{"compound": "VMnCr4O8", "space_group": "F-43m", "method": "DFT-PBEsol", "remark": "not the ground state", "volume [Å³ per atom]": 10.5}
{"compound": "4H-SiC", "space_group": "P63mc", "method": "HSE06@PBE", "calculated widest gap near the Fermi level [eV]": 3.189, "calculated gap between filled and empty levels [eV]": 3.189, "experiment": "band gap = 3.26 eV (4H polytype)"}
{"compound": "AlB2P3", "space_group": "Cmc21", "method": "DFT-PBE", "volume [Å³ per atom]": 14.4}
{"compound": "ordered Hf0.5Zr0.5O2", "space_group": "P21", "system": "(100) slab, 5.0 Å thick layer", "method": "DFT-PBE", "remark": "doubtful: it includes the strain energy of another functional's geometry", "surface energy [J/m²]": 1.59}
{"compound": "Sn2Na6S7", "space_group": "C2/c", "method": "DFT-PBE", "lattice constant a [Å]": 9.552, "lattice constant b [Å]": 10.81, "lattice constant c [Å]": 15.33, "β of the conventional cell [°]": 105.0, "experiment": "a = 9.395, b = 10.719, c = 15.671 Å (structure determination, on the paper's own axes)"}
{"compound": "ordered Hg0.5Zn0.5S", "space_group": "P3m1", "system": "(11-20) slab, 6.0 Å thick layer", "method": "HSE06@PBE", "ionization energy [eV]": 6.71}
{"compound": "Al2NP", "space_group": "R-3m", "system": "(11-20) slab, 6.3 Å thick layer", "method": "DFT (r2SCAN)", "remark": "doubtful: it includes the strain energy of another functional's geometry", "surface energy [J/m²]": 0.21}
{"compound": "zinc-blende InSb", "system": "neutral lithium in an interstitial position, 32-atom supercell, Sb-rich conditions", "method": "DFT (LDA)", "remark": "doubtful: it includes the strain energy of another functional's geometry", "formation energy [eV]": -0.80}